DFT results

With r2SCAN+rVV10, we obtain for AuScBrI3 in P1, no. 1 a cell length a of 5.887 Å, a length of lattice vector b of 6.470 Å, a cell parameter along the c axis of 7.353 Å, a mass per unit volume of 5.070 g/cm3 and an average distance from each atom to its closest neighbor of 2.552 Å.
Calculations on Pb2Cr3As2O2 in I-4m2 (-1% biaxial strain in the (001) plane) with HSE06 (remark: doubtful) yield a volume per atom of 17.4 Å³/atom.
With PBEsol, we obtain for TiTaCo3Ni in R3m, no. 160 a density of electronic states g(E) within roughly 0.2 eV on either side of the Fermi level of 1.416 states/eV per atom, a spin polarization ratio near the Fermi energy of -11.19 % and a highest spin moment of any atom of 0.197 Bohr magnetons.
With r²SCAN, we obtain for RhC6N6H3 in P-31m, no. 162 ((0001) in-plane biaxial strain of +2.4%, no out-of-plane cell relaxation) (remark: doubtful: the result may have an error that comes from the set-up or the analysis) an effective mass of electrons of 2.01 m₀.
With PBEsol, we obtain for ordered BeZnS0.5Te1.5 in Pmm2, no. 25 (pressure: 1.5 GPa) a hole effective mass mh* harmonically averaged over directions of 0.283 m₀ and a median of the optical transition energies of 5.043 eV.
With LDA, we obtain for Pb2SnZr3O9 in P4/mmm, no. 123 (in the Pb2SnTi3O9 lattice) (remark: doubtful) an effective mass of electrons of 0.24 m₀.
Calculations on rhombohedral KNbO3 in R3m (-1.5% biaxial strain in the (11-20) plane) with r²SCAN yield a volume per atom of 12.8 Å³/atom. In the lab, unstrained KNbO3 (P4mm) shows a volume of 12.98 Å³/atom (diffraction).
Calculations on FeGeAl in I4mm, no. 107 with r²SCAN yield a density of electronic states g(E) within roughly 0.2 eV on either side of the Fermi level of 0.190 states/eV per atom, an average Fermi velocity of 5.482 10⁵ m/s, a spin polarization ratio near the Fermi energy of 99.98 % and a highest spin moment of any atom of 1.303 Bohr magnetons.
With r2SCAN+D3(BJ), we obtain for V3ZrS3Se5 in Cm, no. 8 (in the Hf3ZrS3Se5 lattice) a density of electronic states g(E) within roughly 0.4 eV on either side of the Fermi level of 0.567 states/eV per atom, a spin polarization ratio near the Fermi energy of 69.87 % and a highest spin moment of any atom of 1.591 Bohr magnetons.
Calculations on CdSnAsP in Ama2 (C2 order with 58% unlike pairs) with PET-OMat-S (machine-learned potential) yield a shear modulus (VRH average) of 24.23 GPa, a Young's modulus E in the Hill approximation of 62.33 GPa, a highest Γ-point phonon frequency of the simulation cell of 299.8 cm-1, a total-energy difference E − E(ordered I212121) of 2.765 meV/atom, a polycrystalline Poisson's ratio ν (Hill average) of 0.286 and an aggregate compressional wave velocity VP of 4.010 km/s.
Calculations on silicon disulfide (SiS2) in P42/nmc, no. 137 with r2SCAN+D3(BJ) yield a shear modulus (VRH average) of 22.68 GPa, a Young's modulus E in the Hill approximation of 56.51 GPa, an elastic stiffness c11 of 190.9 GPa, an elastic stiffness c12 of -8.78 GPa and an elastic stiffness c13 of 9.89 GPa.
Calculations on Mn3Fe2Pd2 in R3m (on the lattice of Mn3Fe2Co2) with PBEsol yield a density of electronic states g(E) within roughly 0.2 eV on either side of the Fermi level of 1.324 states/eV per atom.
Calculations on C16H6Cl2N4 in P21/c (at 3 GPa) with HSE06+D3(BJ) yield an effective mass of electrons of 1.74 m₀.
Calculations on ordered MgS0.5Se0.5 in P3m1, no. 156 with PBEsol+SOC yield a hole effective mass mh* harmonically averaged over directions of 0.631 m₀.
Calculations on C12Cl8N4S2 in C2/m, no. 12 (pressure: 1 GPa) with HISS yield a theoretical smallest valence-to-conduction band gap at the same k-point of 1.476 eV.
Calculations on HfTi2N in Cmmm, no. 65 with PBEsol yield a density of electronic states g(E) within roughly 0.2 eV on either side of the Fermi level of 0.411 states/eV per atom, an average Fermi velocity of 3.739 10⁵ m/s, a shear modulus (VRH average) of 97.70 GPa, a Young's modulus E in the Hill approximation of 242.8 GPa, a polycrystalline Poisson's ratio ν (Hill average) of 0.243 and an aggregate compressional wave velocity VP of 5.891 km/s.
Calculations on Ga5N3As2 in C2 with PBEsol yield an effective mass of electrons of 0.06 m₀.
Calculations on Li3GaN2 in Ia-3 with r²SCAN yield a volume per atom of 9.1 Å³/atom. Measurements on it find a volume of 9.20 Å³/atom (diffraction).
With SevenNet-0 (machine-learned potential), we obtain for Sr2Pd3MgBi4 in P-4m2 (remark: without LO-TO splitting) a highest optical phonon frequency at Γ of 225 cm-1.
With PBEsol, we obtain for HfPt2Ni in I4/mmm, no. 139 a volume per atom of 14.9 Å³/atom.
Calculations on ordered Cu2ZnSi0.5Ge0.5O2Te2 in Amm2, no. 38 with MACE-MPA-0 (machine-learned potential) (remark: doubtful: it relaxed to a cell whose proportions differ from the given one's by over 8%) yield a formation enthalpy of -0.58 eV atom⁻¹.
Calculations on Ca8Co in Fm-3m, no. 225 (+0.75% uniaxial strain parallel to [110]) with PBEsol (remark: doubtful) yield a density of electronic states g(E) within roughly 0.2 eV on either side of the Fermi level of 0.783 states/eV per atom.
Calculations on silicon tetrachloride (SiCl4) in I-43m, no. 217 (pressure: 0.5 GPa) with LDA yield an effective mass of electrons of 0.67 m₀.
With HSE06, we obtain for CuPTe3 in Cmc21, no. 36 (in the CuAsTe3 lattice) a theoretical VBM–CBM gap of 0.00 eV.